Calculated properties

We ran SevenNet-l3i5 (machine-learned potential) on FeScLa2O6 (P4/mmm, no. 123) (remark: without LO-TO splitting) and found that its top zone-centre optical mode is 713 cm⁻¹.

We ran r²SCAN on MoSiC2 (P3m1, no. 156) (+3% biaxial strain parallel to (10-10), zero out-of-plane strain) (remark: without LO-TO splitting) and found that its top zone-centre optical mode is 738 cm⁻¹.

When ordered AlP0.25As0.25Sb0.5 (P3m1, no. 156) (lattice parameters set to Ga4PAsSb2 values) is calculated with GGA-PBEsol (remark: without LO-TO splitting), the top zone-centre optical mode is 428 cm⁻¹.

When half-Heusler MgLiP (F-43m, no. 216) is calculated with GGA-PBEsol (remark: without LO-TO splitting), the top zone-centre optical mode is 348 cm⁻¹.

When rock-salt InTe (P = 2 GPa) is calculated with r²SCAN (remark: without LO-TO splitting), the top zone-centre optical mode is 94 cm⁻¹.

When BaTiO3 (Pm-3m) (on the lattice of SrTiO3) is calculated with GGA-PBE (remark: without LO-TO splitting), the top zone-centre optical mode is 496 cm⁻¹. In the lab, unstrained BaTiO3 (P4mm) shows a highest zone-centre phonon of 515 cm⁻¹ (single crystal, Raman).

We ran MACE-MPA-0 (machine-learned potential) on HfGeO4 (P-421m, no. 113) (remark: without LO-TO splitting) and found that its top zone-centre optical mode is 780 cm⁻¹.

We ran PET-MAD-S 1.6 (machine-learned potential) on W2MoGeSi5 (I4mm) (remark: without LO-TO splitting) and found that its top zone-centre optical mode is 440 cm⁻¹.

When AuLa (Cmcm, no. 63) (+1% biaxial strain parallel to (001), zero out-of-plane strain) is calculated with r²SCAN (remark: without LO-TO splitting), the top zone-centre optical mode is 117 cm⁻¹.

We ran PET-OMAD-S+D3(BJ) (machine-learned potential) on Sn3S2Se4 (P3m1) (remark: doubtful: it relaxed to a cell whose proportions differ from the given one's by over 8%; without LO-TO splitting) and found that its top zone-centre optical mode is 309 cm⁻¹.

When zinc-blende InP (F-43m, no. 216) is calculated with PBE+D3(BJ) (remark: without LO-TO splitting), the top zone-centre optical mode is 296 cm⁻¹. When InP (F-43m) is measured, the highest zone-centre phonon is 308.2 cm⁻¹ (zincblende, 4.2 K, quoted from earlier work).

When WCeSr2S6 (P4/mmm, no. 123) is calculated with SevenNet-0 (machine-learned potential) (remark: without LO-TO splitting), the top zone-centre optical mode is 384 cm⁻¹.

When half-Heusler BiNiY is calculated with GGA-PBE (remark: without LO-TO splitting), the top zone-centre optical mode is 175 cm⁻¹.

We ran Tersoff (force field) on zinc-blende Si0.5Ge0.5 (F-43m, no. 216) ((110) in-plane biaxial strain of +1.2%) (remark: without LO-TO splitting) and found that its top zone-centre optical mode is 442 cm⁻¹. Measurements on Si0.5Ge0.5 (diamond-type random alloy, Fd-3m) find a highest zone-centre phonon of 490 cm⁻¹ (film, 300 K, Raman scattering).

When a sheet of BiSbCl6 is calculated with DFT-LDA (remark: without LO-TO splitting), the top zone-centre optical mode is 276 cm⁻¹.

When ordered GaP0.5As0.25Sb0.25 (R3m, no. 160) is calculated with GGA-PBE (remark: without LO-TO splitting), the top zone-centre optical mode is 343 cm⁻¹.

When ordered YSc0.5In0.5N2 (Cm, no. 8) is calculated with PET-OMAD-S (machine-learned potential) (remark: without LO-TO splitting), the top zone-centre optical mode is 585 cm⁻¹.

When BaTe2 (I4/mcm) (+1% biaxial strain in the (001) plane) is calculated with GGA-PBEsol (remark: without LO-TO splitting), the top zone-centre optical mode is 172 cm⁻¹.

We ran PET-OMat-S (machine-learned potential) on CdPb4SeTe4 (R3m, no. 160) (remark: without LO-TO splitting) and found that its top zone-centre optical mode is 132 cm⁻¹.

When Rh2LiAs (Fm-3m, no. 225) (P = 3 GPa) is calculated with r²SCAN (remark: without LO-TO splitting), the top zone-centre optical mode is 441 cm⁻¹.

We ran GGA-PBEsol on ordered CdSe0.5Te0.5 (P3m1, no. 156) (remark: without LO-TO splitting) and found that its top zone-centre optical mode is 176 cm⁻¹.

We ran rev-vdW-DF2 on PtOTe (P3m1) (remark: without LO-TO splitting) and found that its top zone-centre optical mode is 293 cm⁻¹.

We ran r²SCAN on NaNCO (R3m) (+2.4% uniaxial strain along [0001]) (remark: without LO-TO splitting) and found that its top zone-centre optical mode is 2273 cm⁻¹.

When GaAlNP (R3m) is calculated with GGA-PBE (remark: without LO-TO splitting), the top zone-centre optical mode is 612 cm⁻¹.